Computed values

According to PET-OMat-S+D3(BJ) (machine-learned potential), B7NSb6 (space group R3) has an elastic constant C44 of 86.88 GPa, a Poisson's ratio (Hill average) of 0.180, a longitudinal speed of sound in a polycrystal of 6.275 km/s, a transverse speed of sound in a polycrystal of 3.921 km/s and an elastic Debye temperature of 514.9 K.
At the PET-OMat-S (machine-learned potential) level, NiWB (space group Cmcm) (remark: without LO-TO splitting) shows a highest zone-center phonon frequency of 741 cm⁻¹.
According to hybrid DFT (HSE06), WTa (space group Cmme) has a density of states within about 0.2 eV of the Fermi level of 0.546 states/eV per atom and a mean Fermi velocity of 7.405 10⁵ m/s.
According to DFT (r2SCAN), ZnSiN2 (space group R-3m) (uniaxially strained by +1.5% along [0001]) has an energy relative to the unstrained cell of 3.047 meV/atom and a uniaxial stress, positive in tension of 7.508 GPa.
At the hybrid DFT (HSE06) level, Lu4Te5S (space group Pm) shows a density of 6.985 g/cm³, a mean distance to the nearest neighbour of 2.869 Å, a lattice constant a of 7.337 Å, a lattice constant b of 4.244 Å, a lattice constant c of 10.85 Å and a β of the conventional cell of 105.5 °.
According to hybrid DFT (HSE06), Zr6N (space group P-31m) has a lowest optical phonon at the zone centre (negative if imaginary) of 126.8 cm⁻¹.
At the CAM-B3LYP level, alpha-CaF2 shows a calculated band gap of 12.61 eV. In experiments on CaF2 (Fm-3m), the band gap is 12.0 eV (298 K).
According to DFT (r2SCAN), Sn2Mn2InLi (space group Imma) has a highest zone-centre vibration of the computed cell of 311.2 cm⁻¹ and a largest spin moment on one atom of 4.090 μB.
At the vdW-DF3-opt2 level, As3PS6 (space group Pm) (remark: doubtful: it includes the strain energy of another functional's geometry) shows a formation energy of -0.19 eV per atom.
At the DFT-PBEsol level, Ru2TbB2 (space group I4/mmm) shows a lattice constant a of 3.883 Å, a lattice constant c of 9.192 Å, a density of 9.168 g/cm³ and a mean distance to the nearest neighbour of 2.293 Å.
At the EAM (force field) level, PtMo2W (space group P4/mmm) shows a volume of 16.8 Å³ per atom.
According to PET-OMat-S+D3(BJ) (machine-learned potential), V2Mg2I3Br5 (space group Cm) (remark: not the ground state) has a formation energy of -1.27 eV per atom.
At the hybrid DFT (HSE06) level, V2Ba3O8 (space group R-3m) (ε_biax = -1.5% in the (0001) plane) shows a volume of 15.6 Å³ per atom. In experiments on unstrained V2Ba3O8 (R-3m), the volume is 15.79 Å³/atom (diffraction).
At the hybrid DFT (HSE06) level, PtNa2S2 (space group Immm) (remark: without LO-TO splitting) shows a highest zone-center phonon frequency of 359 cm⁻¹.
At the DFT (r2SCAN) level, Mg4TiSiO8 (space group F-43m) shows a formation energy of -3.13 eV per atom.
According to DFT (LDA), LiRh2Ti (space group P4/mmm) (using the TiRh2Zn cell parameters) has a density of states within about 0.2 eV of the Fermi level of 0.425 states/eV per atom and a mean Fermi velocity of 5.522 10⁵ m/s.
According to r2SCAN+rVV10, PdAu5 (space group P4/mmm) has a volume of 16.8 Å³ per atom.
At the r2SCAN+SOC level, Ru4NbTi3 (space group Pmmm) shows a volume of 14.8 Å³ per atom.
According to HSE03, SnNi8 (space group I4/mmm) (ε_biax = -1.5% in the (001) plane) has a net magnetic moment of 0.60 μB per atom.
At the TM level, Al5InN4P2 (space group R3) shows a volume of 14.9 Å³ per atom.
At the DFT (r2SCAN) level, Pt2Ge2TeS (space group P2_1) shows a shortest distance from Te to its first shell of neighbours of 2.596 Å and a longest distance from Te to its first shell of neighbours of 2.638 Å.
At the B3LYP level, LiGaSeS (space group I212121) shows a calculated band gap of 3.97 eV.
According to HSE03, Rh2FeNb3 (space group P4/mmm) has a net magnetic moment of 0.42 μB per atom.
According to hybrid DFT (HSE06), CoMn (space group Pm-3m) (ε_biax = +3.6% in the (110) plane) (remark: doubtful) has a lowest optical phonon at the zone centre (negative if imaginary) of 198.9 cm⁻¹.